First-principles data

As measured, unstrained SnO2 (P42/mnm) has a volume of 11.92 Å³/atom (diffraction). When alpha-PbO2-type stannic oxide (under uniaxial strain of -2.25% in the [100] direction) is calculated with PET-OMat-S (machine-learned potential), the mean atomic volume is 12.3 Å³ per atom. We ran DFT-LDA on monoclinic YInGa2Al2N6 in Cm, no. 8 and found that its mean atomic volume is 12.5 Å³ per atom. When Nb2Ta3Ru3 in R-3m is calculated with PET-OMat-S (machine-learned potential), the mean atomic volume is 16.9 Å³ per atom. We ran WC on InGaN2 in P-4m2 and found that its mean atomic volume is 13.3 Å³ per atom. We ran PET-OMat-S+D3(BJ) (machine-learned potential) on trigonal PbSi3C4 in P3m1, no. 156 and found that its mean atomic volume is 12.0 Å³ per atom. We ran GGA-PBE on cubic Cs2MoNaF6 in Fm-3m, no. 225 (-1.2% equibiaxial strain in (111)) and found that its mean atomic volume is 17.9 Å³ per atom. Experimentally, unstrained LiYO2 (P21/c) has a volume of 12.87 Å³/atom (diffraction). We ran GGA-PBE on monoclinic LiYO2 in P21/c (-1.2% biaxial strain in the (001) plane) and found that its mean atomic volume is 13.0 Å³ per atom. We ran GGA-PBEsol on tetragonal Co2ZrSi2 in I4/mmm, no. 139 (-1.5% equibiaxial strain in (001)) and found that its mean atomic volume is 12.9 Å³ per atom.